Simulation summary

r²SCAN+D4 run on orthorhombic NbCsB2O6 [Pmn21, no. 31] finished: formation energy from the elements = -2.7 eV atom⁻¹
HSE06 run on NaInO2 [R-3m] finished: formation energy from the elements = -1.7 eV atom⁻¹
r²SCAN+D4 run on tetragonal copper(I) azide (CuN3) [I41/a, no. 88] finished: formation energy from the elements = 0.6 eV atom⁻¹; vs experiment: formation enthalpy = 67.23 kcal/mol
r²SCAN0 run on LiCaAlF6 [P-31c] finished: formation energy from the elements = -4.0 eV atom⁻¹
revPBE run on hexagonal CuLa3GeSe7 [P63, no. 173] finished: formation energy from the elements = -1.4 eV atom⁻¹
r²SCAN-L run on tetragonal calcium carbide (CaC2) [I4/mmm, no. 139] finished: formation energy from the elements = -0.2 eV atom⁻¹; vs experiment: formation enthalpy = -59.8 kJ/mol (C11, 298 K)
MACE-MPA-0 (a learned potential that was trained on PBE), at its own relaxed structure and not DFT's run on rutile magnesium fluoride [P42/mnm, no. 136] finished: formation energy from the elements = -3.5 eV atom⁻¹; vs experiment: formation enthalpy = -1102 kJ/mol (sellaite, 298.15 K)
RPBE run on cubic Rh3Ti [Pm-3m, no. 221] finished: formation energy from the elements = -0.6 eV atom⁻¹
B3LYP run on rocksalt holmium nitride finished: formation energy from the elements = -1.9 eV atom⁻¹; vs experiment: formation enthalpy = -356 kJ/mol (rock salt)
r2SCAN run on A15 SnV3 finished: formation energy from the elements = -0.1 eV atom⁻¹; vs experiment: formation enthalpy = -66.9 kJ/mol, or -0.173 eV/atom (cubic, 298 K)
AM05 run on gamma-Ni31Si12 finished: formation energy from the elements = -0.6 eV atom⁻¹; vs experiment: formation enthalpy = -1850 kJ/mol
r²SCAN, corrected for spin-orbit coupling run on gamma-bismuth tungstate finished: formation energy from the elements = -1.7 eV atom⁻¹; vs experiment: formation enthalpy = -1441 kJ/mol, or -1.659 eV/atom (oxide-melt solution calorimetry)
r²SCAN+D3 run on tetragonal SnCdTl2Se4 [I-42m, no. 121] finished: formation energy from the elements = -0.6 eV atom⁻¹
AM05 run on BaGa4Se7 [Pc] finished: formation energy from the elements = -0.9 eV atom⁻¹
HSE06+D3 run on half-Heusler lithium zinc nitride finished: formation energy from the elements = -0.4 eV atom⁻¹; vs experiment: formation enthalpy = -137 kJ/mol (powder, high-temperature oxide melt drop solution calorimetry)
PBE+D3 run on ferruccite (NaBF4) [Cmcm] finished: formation energy from the elements = -3.0 eV atom⁻¹; vs experiment: formation enthalpy = -1843.5 kJ/mol, or -3.1844 eV/atom (298 K)
HSE06+D3 run on orthorhombic Sn3MgCs2Se8 [P212121, no. 19] finished: formation energy from the elements = -0.9 eV atom⁻¹
HSE06+D3 run on monoclinic lanthanum calcium oxyborate (Ca4LaO(BO3)3) [Cm, no. 8] finished: formation energy from the elements = -3.2 eV atom⁻¹
BLYP run on tetragonal Ag5CsTe3 [P42/mnm, no. 136] (remark: it relaxed far from the starting structure) finished: formation energy from the elements = -0.3 eV atom⁻¹
optB86b-vdW run on rhombohedral PtTe [R-3m, no. 166] finished: formation energy from the elements = -0.3 eV atom⁻¹
HSE06 run on rhombohedral sodium metaborate (NaBO2) [R-3c, no. 167] finished: formation energy from the elements = -2.3 eV atom⁻¹; vs experiment: formation enthalpy = -977 kJ/mol (298 K)
MS2 run on alpha-manganese sulfate finished: formation energy from the elements = -1.5 eV atom⁻¹; vs experiment: formation enthalpy = -254.18 kcal/mol (298 K, calorimetry)
r2SCAN run on orthorhombic PdS2 [Pbca] finished: formation energy from the elements = -0.3 eV atom⁻¹; vs experiment: formation enthalpy = -78 kJ/mol (give or take 0.044, at 298 K)
r2SCAN run on cesium silver bismuth chloride double perovskite finished: formation energy from the elements = -1.6 eV atom⁻¹